When AsS2 in C2/m (at the lattice parameters of SbS2) is calculated with HSE06+D3(BJ), the theoretical smallest direct gap is 2.004 eV.
We ran HISS on Lu2TaBiO8 in C2 and found that its theoretical smallest direct gap is 3.866 eV.
We ran HSE06 on RuAsP in Pmn2_1 (+2% biaxial strain parallel to (001)) and found that its theoretical smallest direct gap is 1.493 eV.
When AGSe in R-3m is calculated with HSE06, the theoretical smallest direct gap is 1.144 eV. In experiments on AgGaSe2 (chalcopyrite, I-42d), the band gap is 1.8 eV (298 K, direct).
When Be3MgSeTe3 in R3m is calculated with RS-DDH, the theoretical smallest direct gap is 2.605 eV.
When VO4 in C2/c is calculated with GW (G₀W₀@HSE06), the theoretical smallest direct gap is 3.451 eV.
We ran HSE06 on Sn4GeTe5 in I4 and found that its theoretical smallest direct gap is 0.737 eV.
When InAl3P2Sb2 in C2 (at the lattice parameters of InGa3P2Sb2) is calculated with revPBE0, the theoretical smallest direct gap is 2.571 eV.
When Cd2Sn2As2BiSb in C2 (at a pressure of 2 GPa) is calculated with HISS, the theoretical smallest direct gap is 0.362 eV.
When ordered Ge0.5Si0.5C in P-4m2 is calculated with HSE06, the theoretical smallest direct gap is 2.660 eV.
When Ca2TeCl2 in P-3m1 is calculated with WC, the theoretical smallest direct gap is 3.203 eV.
When Mg2AsN3 in Cmc2_1 is calculated with M08-SO, the theoretical smallest direct gap is 6.579 eV.
We ran PBEsol on ferroelectric LiTaO3 in R3c (at 5 GPa) and found that its theoretical smallest direct gap is 3.952 eV. Experiment gives LiTaO3 (R3c) at ambient pressure a smallest direct gap of 4.9 eV (298 K).
We ran DD-r²SCANH+SOC on Sn3Pb5O12 in P1 (biaxially strained by +1% in the (001) plane, cell otherwise fixed) and found that its theoretical smallest direct gap is 2.086 eV.
We ran PBEsol+D3 on In2AlN3 in P-3m1 (-0.8% biaxial strain parallel to (0001)) and found that its theoretical smallest direct gap is 1.180 eV.
When bismuth antimonate in I4_1/a is calculated with AM05, the theoretical smallest direct gap is 2.526 eV.
We ran r2SCAN on MgCdZn2Te4 in I-42m and found that its theoretical smallest direct gap is 1.794 eV.
When MgTe in F-43m (+2.25% shear strain between [001] and [110]) is calculated with HSE06, the theoretical smallest direct gap is 3.202 eV. Experimentally, unstrained MgTe (F-43m) has a band gap of 3.6 eV.
When In3Al2GaSb6 in P31m (+1.5% biaxial strain parallel to (0001)) is calculated with LDA (remark: doubtful: the gap is so narrow that the bands may be crossed or inverted), the theoretical smallest direct gap is 0.130 eV.
We ran r²SCAN+D3(BJ)-ATM on Zr3GeO8 in I-42m (+1% biaxial strain parallel to (110)) and found that its theoretical smallest direct gap is 4.760 eV.
We ran HSE06 on Mg2Cd2ZnSe5 in Imm2 (on the lattice of Mg2Cd2ZnS5) and found that its theoretical smallest direct gap is 2.854 eV.
When BeCd3S2Se2 in R3m (+0.5% biaxial strain parallel to (10-10)) is calculated with evGW0@r²SCAN, the theoretical smallest direct gap is 1.942 eV.
When Na2MgHgF6 in R3 (+1% uniaxial deformation along [1-100], cell otherwise fixed) is calculated with HSE06, the theoretical smallest direct gap is 5.060 eV.
We ran M06-2X on Cu2InGaSe4 in I-4 and found that its theoretical smallest direct gap is 4.016 eV.